Calculated properties

We ran HSE06@PBE on orthorhombic Na2GeO3 (space group Cmc21) and found that its calculated energy band gap is 4.8 eV.
When beta-Si3N4 (space group P63/m) (-0.75% biaxial strain in the (0001) plane) is calculated with PET-MAD-S 1.6 (machine-learned potential), the V/N is 10 A^3/atom. When unstrained Si3N4 (P63/m) is measured, the volume is 10.39 Å³/atom (150 K, diffraction).